Calculations on UPd₂Al₃ (No. 191) with MS0 (remark: not the ground state; doubtful: it includes the strain energy of another functional's geometry) yield a formation energy of -0.57 eV per atom.

Calculations on NiCuH6 (R-3) with DFT (r2SCAN) yield a density of states within about 0.2 eV of the Fermi level of 0.138 states/eV per atom.

With r2SCAN+rVV10, we obtain for PSiF₇ (No. 2) a volume of 13.6 Å³ per atom.

With B3PW91, we obtain for InGaAl₄Sb₄P₂ (No. 8) a calculated band gap of 1.18 eV.

With PBEsol+DMFT, we obtain for Ta₃MnIr₄ (No. 65) a largest lasting moment of a d shell in the paramagnet of 1.753 μB, a largest instantaneous moment of a d shell of 2.559 μB and a mass enhancement of the quasiparticles of 2.606.

With rev-vdW-DF2, we obtain for MgCu₂ZnO₄ (No. 25) (cell parameters taken from MgSn₂ZnO₄) a magnetic moment of 0.12 μB per atom.

With PET-OMat-S (machine-learned potential), we obtain for Cd₄S₃Se (No. 31) a formation energy of -0.64 eV per atom.

With DFT (LDA), we obtain for RuGaF6 (R-3) (remark: doubtful: it includes the strain energy of another functional's geometry) a formation energy of -2.22 eV per atom.

Calculations on Sn₇S₂Se₂Te₃ (No. 166) ((0001) plane strained biaxially by -2.4%) with SG4 yield an energy relative to the unstrained cell of 6.448 meV/atom and a mean in-plane stress, positive in tension of -1.562 GPa.

In the lab, unstrained Zn2SiO4 (R-3) shows a volume of 12.42 Å³/atom (diffraction). With DFT (PBEsol), we obtain for Zn2SiO4 (I-42d) (-2% uniaxial strain along [001]) a volume of 11.3 Å³ per atom.

Calculations on AsS₂ (No. 12) (cell parameters taken from SbS₂) with PBE0 yield a calculated band gap of 2.26 eV.

With DFT (PBEsol), we obtain for Ca₂SrCuO₄ (No. 65) (cell parameters taken from Ca₂CdCuO₄) a reflectance at 589 nm of 8.244 %, a refractive index at 589 nm of 1.798, an extinction coefficient at 589 nm of 0.093, a refractive index at 193 nm of 2.320 and an extinction coefficient at 193 nm of 0.971.

Calculations on Ni4Cu5Al3 (P3m1) with hybrid DFT (HSE06) yield a volume of 11.7 Å³ per atom.

Calculations on Sc₆SnGeO₄ (No. 12) with DFT (PBEsol) yield a density of states within about 0.4 eV of the Fermi level of 0.465 states/eV per atom.

Calculations on Zr₃Bi₂Ga (No. 63) with DFT (r2SCAN) yield a bulk modulus of 93 GPa.

Experiment gives LiNbO3 (R-3c) a = 5.138, c = 13.499 Å (diffraction). Experiment gives LiNbO3 (trigonal, R3c) a density of 4.64 g/cm³ (X-ray density). With DFT (PBEsol), we obtain for paraelectric lithium metaniobate a density of 4.641 g/cm³, a mean distance to the nearest neighbour of 1.970 Å, a lattice constant a of 5.182 Å, a lattice constant c of 13.65 Å and a mean distance from the Nb site to its 6 nearest neighbours of 1.980 Å.